Computed values

formula	symmetry	functional	result	experiment
LaAl intermetallic	Cmcm	RPBE	cell volume per atom 27.3 Å³/atom	-
KCl (potassium chloride)	-	r2SCAN	top Γ-point phonon frequency ν_max with the long-range dipole-dipole (LO-TO) correction 211 cm⁻¹; Γ-point LO phonon wavenumber 211 cm⁻¹	zone-centre LO phonon 214 cm⁻¹ (infrared reflectivity oscillator fit)
Ni2NbAl intermetallic	Fm-3m	rev-vdW-DF2	cell volume per atom 13.3 Å³/atom	-
hexagonal GaPtMn	-	vdW-DF-cx	Mn spin moment 3.49 μ_B	-
cubic perovskite TiBaO3	-	PET-MAD (a learned potential that was trained on r²SCAN), at its own relaxed structure and not DFT's	formation energy per atom -3.43 eV atom⁻¹	TiBaO3 (P4mm): formation enthalpy -394.8 kcal/mol, or -3.424 eV/atom
MoSi2-type Al2Os	-	r²SCANh	calculated direct band gap 2.02 eV	-
LiYbW2O8 (lithium ytterbium tungsten oxide)	P2/c	revPBE	cell volume per atom 12.9 Å³/atom	volume 11.82 Å³/atom (diffraction)
CaC2 (calcium carbide)	I4/mmm	r²SCAN+D4	lattice parameter along the a axis 3.852 Å; unit-cell edge length c 6.382 Å	a = 3.88 Å